We ran DFT-PBE on Co4N [Pm-3m] and found that its C44 is 78.40 GPa and its maximum local spin moment is 1.930 Bohr magnetons. Experimentally, Co4N (Pm-3m) has an ordered moment of 1.48 μB (film, for Co, 300 K, XMCD).
We ran DFT (LDA) on FeGeSiO₆ [P2, No. 3] and found that its formation energy per atom is -1.95 eV/atom.
We ran PET-OMAD-S (machine-learned potential) on TaWC₂ (tantalum tungsten carbide) [P4/mmm, No. 123] and found that its min. optical phonon freq. at Γ (imag. as negative) is -96.12 1/cm.
When Mg₂SnSiP₄ [C2, No. 5] is calculated with DFT-PBE, the volume per atom is 23.3 Å³/atom.